Within DFT (r2SCAN), tetragonal BeGaAlGeN4 (space group I-4) is found to have a heat of formation of -0.93 eV/atom.

layered alpha-LiAlO2 was studied in r2SCAN+rVV10, where its V/N equals 7.9 Å³/atom. Experimentally, LiAlO2 (P41212) has a volume of 10.43 Å³/atom (345 K, diffraction).

Within hybrid DFT (HSE06), orthorhombic InSnS2Cl (space group Pnma) is found to have a computed lowest direct bandgap of 2.10 eV and a computed band gap in the presence of spin-orbit coupling of 2.04 eV.

tetragonal MgGa2GeP4 (space group I-42m) was studied in DFT (r2SCAN), where its magnetic moment per atom equals 0.00 μ_B/atom.

Within DFT (r2SCAN), the orthorhombic RbGa3O5 (211) surface (space group Pmma) is found to have a γ_surf of 1.08 J/m2.

Within DFT (r2SCAN), tetragonal Sc2TaN2 (space group P4/nmm) is found to have a V/N of 13.1 Å³/atom.

Within r2SCAN+rVV10, orthorhombic ZnAl2SiN4 (space group Pmn2_1) is found to have a crystallographic density Dx of 4.10 g/cc, a ΔE vs. competing phases of -5 meV per atom and a cohesive energy (E_coh) of 5.50 eV/atom.

trigonal ordered SrTe0.4S0.6 (space group P-3m1) was studied in hybrid DFT (HSE06), where its computed lowest direct bandgap equals 2.82 eV and its computed band gap in the presence of spin-orbit coupling equals 1.87 eV.

orthorhombic TlNbB2O6 (space group Pna2_1) was studied in derived from HSE06, and from the study of self-trapping (r2SCAN, with the carrier's self-interaction removed), where its computed band-gap energy reduced by the depth of the small hole polaron level equals 2.63 eV.

monoclinic FeSbSe (space group P2_1/c) was studied in r2SCAN+rVV10, where its B0 equals 123 GPa.

the rhombohedral Li3Sr2Bi (11-20) surface (space group R-3m) was studied in r2SCAN+rVV10, where its work function Φ equals 2.69 eV.

Within r2SCAN+rVV10, rhombohedral Cs3Pt2 (space group R-3) is found to have a B0 of 10 GPa.

Within hybrid DFT (HSE06), rhombohedral Y2Bi12HfRuO24 (space group R-3) is found to have a computed band gap in the presence of spin-orbit coupling of 1.91 eV.

Within hybrid DFT (HSE06), RbGa2Al5O2N6 (space group Cmc21) is found to have a computed band gap Eg of 4.06 eV.

Within DFT (r2SCAN), Ba8Bi3AsSe2 (space group P21/m) is found to have a heat of formation of -1.51 eV/atom.

M'-HoTaO4 was studied in DFT (r2SCAN), where its B0 equals 164 GPa.